DFT results

| Crystal | Space group | Functional | Result | measured |
|---|---|---|---|---|
| Sn7Pd4La3 | C2/m | r2SCAN meta-GGA | states at the Fermi level 0.49 per eV per atom | - |
| STO | Imma | r2SCAN meta-GGA | electron mass (along a) 0.69 m_e; electron mass (along c) 0.69 m_e; electron mass (along b) 0.76 m_e | SrTiO3 (Pm-3m): electron mass 1.5 mₑ (a cyclotron mass, at a low temperature, by quantum oscillations, on electron-doped single crystals); SrTiO3 (phase not stated): electron mass 4.9 m_e (5.3e+20 carriers per cm³, 4.2 K, density-of-states, all ellipsoids, n-type hydrogen-reduced, magnetic susceptibility) |
| Ti8C2N3 | C2/m | r2SCAN meta-GGA | elastic constant (C46) -13.9 GPa | - |
| Sr2Ir3InGa4 | P-4m2 | r2SCAN meta-GGA | unscreened plasma energy of free electrons 3.92 eV; least unscreened plasma energy over polarisations 2.29 eV; lowest plasmon 13.53 eV; plasmonic quality −ε1/ε2 at 633 nm 0.28; sunlight absorbed by an opaque piece 37 %; daylight through a 10 nm film 26 % | - |
| Rh5NiSe8 | F-43m | r2SCAN meta-GGA | mean Bader basin volume (Ni) 14.6 Å³; mean Bader basin volume (Rh) 16.3 Å³; mean Bader basin volume (Se) 21.5 Å³ | - |
| Zn5Cr | P-62m | r2SCAN meta-GGA | net magnetic moment 0.70 μB/atom | - |
| TcYbSi2O7 | C2 | r2SCAN meta-GGA | electron density of states mass 13 m_e; effective density of conduction states at 300 K 1.2e+21 per cm³; distance to the next conduction band of its spin 0.55 eV; hole density of states mass 29 m_e; effective density of valence states at 300 K 3.8e+21 per cm³; distance to the next valence band of its spin 0.35 eV | - |
| Cs(O2)4 | C2/m | r2SCAN meta-GGA | net magnetic moment 0.00 μB/atom | - |